First-principles data

| formula | space group | system | measured | theory | remark | result |
|---|---|---|---|---|---|---|
| Pb8Sn2S8TeSe | Amm2 | - | - | PBEsol | - | volume 26.4 Å³/atom |
| TaMo7N8 | Cm | substitutional P on the N site (site 5 of 6), 1 in every 16 substituted | - | PBEsol | - | density of states within about 0.4 eV of the Fermi level 0.445 states/eV per atom |
| UTi2O6 | C2/m | - | - | HISS | doubtful | theoretical band gap 2.43 eV |
| cubic CaSiO3 perovskite | - | substitutional Pb on the Ca site, doped with 25% lead | - | HISS+SOC | - | theoretical widest gap near the Fermi level 6.174 eV; theoretical gap between filled and empty levels 6.174 eV |
| (311) Te surface | Pm-3m | d_slab = 10.5 Å | bulk Te (P3221): band gap 0.33 eV | HSE12s+SOC | - | theoretical band gap 0.00 eV |
| Sc4InAl2N7 | Cm | neutral missing Sc atom (site 4 of 4), calculated in a cell of 42 atoms | - | LDA | doubtful: the moment doesn't fit the electron count, so bands are partly filled on this k-mesh | theoretical widest gap near the Fermi level 1.127 eV; theoretical gap between filled and empty levels 0.000 eV |
| (010) La5CoAu2 surface | Pbam | d_slab = 12.4 Å | - | r2SCAN+rVV10 | - | surface energy 0.99 J/m2 |
| Ba5Au2Ga | I4/mcm | neutral Ba vacancy (8-fold site), 32-atom cell | - | r²SCAN | - | density of states within about 0.4 eV of the Fermi level 0.957 states/eV per atom |
| PdNiIn2Bi | P3m1 | (11-20) surface, 4.5 Å film | - | HSE06 | - | density of states within about 0.2 eV of the Fermi level 0.511 states/eV per atom |
| TiAuIn2 | P4/mmm | substitutional Cd on the In site, 1 in every 16 substituted | - | HSEsol | - | density of states within about 0.4 eV of the Fermi level 0.448 states/eV per atom |
| TiHf2TaSe8 | P2/m | substitutional Bi on the Hf site (site 1 of 2), 1 in every 4 substituted | - | r2SCAN+D3(BJ) | - | lattice constant a 6.402 Å; lattice constant b 3.693 Å; lattice constant c 12.25 Å; mean distance from the doped site to its 6 nearest neighbours 2.793 Å; change in volume per atom 2.272 % |
| LuPtAs | P6_3/mmc | substitutional Al on the Pt site, 1 in every 12 substituted | - | PBEsol | - | substitution energy 1.10 eV |
| (110) ordered Zr0.8Ti0.2C surface | I4/mmm | d_slab = 9.2 Å | - | r2SCAN+SOC | - | work function 3.95 eV |
| PuI3 | Cmcm | sheet, 2 layers | - | rVV10 | doubtful | work function 5.48 eV |
| (11-20) CdInPSe surface | R3m | d_slab = 8.4 Å | - | HSE06 | - | ionization energy 5.97 eV |
| tetragonal WO3 | P4/ncc | substitutional Sc on the W site, 1 in every 8 substituted | undoped WO3 (P21/c): band gap 2.6 eV | r²SCAN | doubtful | theoretical widest gap near the Fermi level 0.373 eV |
| (10-10) Sc3NiAl5 surface | P-62m | d_slab = 17.3 Å | - | optB86b-vdW | - | density of states within about 0.2 eV of the Fermi level 0.602 states/eV per atom |
| (101) TaAu surface | P4/mmm | d_slab = 11.8 Å | - | HSE12s | - | work function 4.70 eV |
| rock-salt HfC | Fm-3m | F substituting for C, 1 in 16 | - | PBEsol | doubtful | substitution energy -2.85 eV |
| fluorite-type PtSn2 | - | - | - | vdW-DF3-opt1 | - | density of states within about 0.2 eV of the Fermi level 0.359 states/eV per atom; mean Fermi velocity 8.881 10⁵ m/s |
| LaPt6Ge3Si | P-6m2 | substitutional Au on the Pt site (11-fold site), 1 in every 18 substituted | - | MACE-MPA-0 (machine-learned potential) | - | substitution energy 1.09 eV |
| Hf2VS3Se3 | Cm | sheet, thickness 1 layer | - | rVV10 | - | work function 5.79 eV |
| LaLu5N6 | C2/m | - | - | r²SCAN | - | mean distance from Lu to its 6 nearest neighbours 2.403 Å |
| ordered In0.2Ga0.8P | R3m | neutral missing P atom (site 5 of 5), vs. pure elements, 30 atoms/cell | - | PET-OMat-S (machine-learned potential) | - | formation energy 2.89 eV |
| Ca6S2OCl6 | P-31m | - | - | HISS | doubtful: it includes the strain energy of another functional's geometry | energy of mixing from Ca2SCl2 and Ca2OCl2 in the P-3m1 structure 35.10 meV/atom |
| ScGa2Al3N6 | P3m1 | - | - | HSE06 | - | theoretical widest gap near the Fermi level 4.023 eV; theoretical gap between filled and empty levels 4.023 eV |
| Mg2Si | Fm-3m | (111) surface, 3.7 Å film | bulk Mg2Si (antifluorite, Fm-3m): band gap 0.77 eV (0 K, indirect) | HSE06@PBE | - | theoretical band gap 1.31 eV |
| (100) Zr4RhGa surface | I422 | d_slab = 9.9 Å | - | PBEsol | - | surface energy 2.04 J/m2 |
| Lu8O8H3F5 | R3m | - | - | HSE06 | - | hole mass (harmonic mean over directions) 1.558 m_e; energy of mixing from LuOF and LuOH in the R-3m structure 10.22 meV/atom |
| OsRuP4 | P2/m | substitutional Co on the Ru site, 1 in every 8 substituted | - | LDA | doubtful: the moment doesn't fit the electron count, so bands are partly filled on this k-mesh | net spin moment of the cell 0.895 μB; largest spin moment on one atom 0.493 μB |
| ScHfCoZn | P4mm | - | - | PET-OMat-S (machine-learned potential) | - | elastic constant C44 44.99 GPa; Poisson's ratio (Hill average) 0.304; longitudinal speed of sound in a polycrystal 4.322 km/s; transverse speed of sound in a polycrystal 2.293 km/s; elastic Debye temperature 296.5 K |
| (110) Cu4As surface | I4/m | d_slab = 12.3 Å | - | r²SCAN | - | density of states within about 0.2 eV of the Fermi level 0.248 states/eV per atom |